Sn<sub>2</sub>GeSi (Pmm2), +1.5% (001) biaxial strain | hybrid DFT (HSE06) | atomic volume 28.3 Å^3/atom
LaAlB<sub>2</sub>O<sub>6</sub> (R-3) | DFT (r2SCAN) | atomic volume 10.5 Å^3/atom
Ni-Pd-Zn compound Ni<sub>2</sub>PdZn<sub>3</sub> (P4/mmm) | DFT (r2SCAN) | atomic volume 12.4 Å^3/atom
TaZr2Si3C6 (P3m1) | DFT (r2SCAN) | atomic volume 12.9 Å^3/atom
La-Ru-Zn compound La<sub>3</sub>RuZn<sub>2</sub> (P4/mmm), -0.8% (001) biaxial strain | DFT (PBEsol) | atomic volume 23.9 Å^3/atom
chromium indium boride Cr<sub>2</sub>InB (P6<sub>3</sub>/mmc) | PET-OMat-S (machine-learned potential) | atomic volume 13.2 Å^3/atom
Hg3SeTe2 (I-4m2) | BLYP | atomic volume 37.9 Å^3/atom
Cd<sub>5</sub>HgSe<sub>4</sub>Te<sub>2</sub> (P3m1) | r²SCAN+rVV10 | atomic volume 30.5 Å^3/atom
Pt<sub>3</sub>S<sub>4</sub>Se<sub>2</sub> (P3m1) | r²SCAN+rVV10 | atomic volume 19.5 Å^3/atom
Ru-Al compound RuAl (P2<sub>1</sub>3) | vdW-DF3-opt1 | atomic volume 13.9 Å^3/atom [experimental value: RuAl (Pm-3m): volume 13.39 Å³/atom (diffraction)]
titanium aluminum tin carbide Ti<sub>4</sub>AlSnC<sub>2</sub> (P-6m2) | DFT (LDA) | atomic volume 13.8 Å^3/atom
strontium indium silicide Sr<sub>2</sub>InSi (C2) | DFT (PBEsol) | atomic volume 30.9 Å^3/atom
NiAs-type AuSn, +2% [1-100] uniaxial strain | DFT (r2SCAN) | atomic volume 23.1 Å^3/atom [experimental value: unstrained AuSn (P63/mmc): volume 22.35 Å³/atom (diffraction)]
Mg-Y-Rh compound MgY<sub>2</sub>Rh<sub>2</sub> (Immm), under an applied pressure of 1.5 GPa | DFT (PBEsol) | atomic volume 20.0 Å^3/atom
barium iridium rhodium oxide BaIrRhO<sub>6</sub> (P312) | MS-PBEl | atomic volume 15.3 Å^3/atom
Ta-Zr compound Ta<sub>4</sub>Zr (P-1) | DFT (r2SCAN) | atomic volume 19.0 Å^3/atom